DFT results

[DFT (LDA)] tetragonal Sn5CaBa4O15 (space group P4/mmm): V/N = 13 Å³/atom
[MS2] orthorhombic Ba2Cs2Cl3Br3 (space group Pmm2): calculated minimum direct energy gap = 4.841 eV
[LAK] rhombohedral AlFeBi2O6 (space group R3) (remark: not the ground state; doubtful): direction-averaged hole mass m_h (harmonic mean) = 2.470 mₑ
[PET-OMat-S (machine-learned potential)] tetragonal NiCo2Fe (space group P4/mmm) (remark: without LO-TO splitting): highest optical phonon frequency at Γ = 275 cm^-1
[MACE-MPA-0 (machine-learned potential)] trigonal W3Zr2NbN6 (space group P3m1) (remark: without LO-TO splitting): highest optical phonon frequency at Γ = 521 cm^-1
[PET-OMat-S (machine-learned potential)] trigonal SnSi7C8 (space group P3m1): elastic stiffness constant C44 = 118.1 GPa
[DFT-PBE] orthorhombic Al5B2P7 (space group Imm2), +3% biaxial strain in the (001) plane, other dimensions held: m_e* = 0.36 mₑ
[rVV10] trigonal GeBi4Te7 (space group P-3m1), -2.25% uniaxial strain along [1-100], other dimensions held (remark: without LO-TO splitting): highest optical phonon frequency at Γ = 143 cm^-1
[PBE+D3(BJ)] orthorhombic CaO3 (space group Pmm2): V/N = 11 Å³/atom
[DFT-PBEsol] high quartz (silica), +1% uniaxial strain along [0001]: V/N = 14 Å³/atom; vs experiment: unstrained SiO2 (P6222): volume = 13.23 Å³/atom (diffraction)
[r2SCAN+rVV10] Pb3ZrTi2O9 (space group Cmm2) (remark: doubtful): m_e* = 1.19 mₑ
[SevenNet-0 (machine-learned potential)] trigonal PtRhRu2 (space group P3m1): K_0 = 262 GPa
[r2SCAN+SOC] Hf2Zr3VN6 (space group C2) (remark: doubtful: it includes the strain energy of another functional's geometry): formation energy = -1.8 eV per atom
[DFT-PBEsol] anatase (titanium dioxide), +1.5% shear strain between [100] and [001]: mean NN distance = 1.929 Å, minimum first-shell distance around Ti = 1.928 Å, largest Ti–ligand distance in the first coordination shell = 1.985 Å
[GFN1-xTB (tight binding)] rock-salt VC (space group Fm-3m), -2% biaxial strain in the (001) plane: V/N = 9 Å³/atom; vs experiment: unstrained VC (Fm-3m): volume = 9.14 Å³/atom (diffraction)
[PBE+D3(BJ)] rhombohedral Bi2Te2Se (space group R3m), +0.8% uniaxial strain along [1-100]: a = 4.332 Å, lattice parameter c = 29.42 Å, mass density = 7.874 g/cc, mean NN distance = 3.024 Å, minimum first-shell distance around Bi = 2.908 Å, largest Bi–ligand distance in the first coordination shell = 3.268 Å; vs experiment: unstrained Bi2Te2Se (kawazulite, R-3m): density = 7.5 g/cm³
[PET-OMAD-S (machine-learned potential)] orthorhombic WZrO5 (space group Amm2): V/N = 14 Å³/atom
[DFT-PBE] trigonal LaCaNaBr6 (space group P312): elastic stiffness constant C13 = 15.98 GPa, elastic stiffness constant C33 = 27.27 GPa, elastic stiffness constant C44 = 12.16 GPa
[HSE06@PBE] rhombohedral NbTaAg2O6 (space group R-3): calculated E_g = 3.5 eV
[r2SCAN+rVV10] cubic PdCo3Fe4 (space group Im-3m): net magnetic moment μ = 2.3 μB per atom
[optB88-vdW] SnGe7 (space group Amm2), -2% uniaxial strain along [100]: V/N = 26 Å³/atom
[PBE+U] monoclinic Al2Gd3P4 (space group C2/c): net magnetic moment μ = 2.5 μB per atom
[DFT-PBEsol] rhombohedral In3Au2Sb (space group R3m): mass density = 9.948 g/cc, mean NN distance = 2.830 Å, a = 4.649 Å, lattice parameter c = 23.01 Å, Sb-site bond length averaged over the 4 nearest neighbours = 2.866 Å
[PBE+U] CaGdNi8B2 (space group P6/mmm): V/N = 13 Å³/atom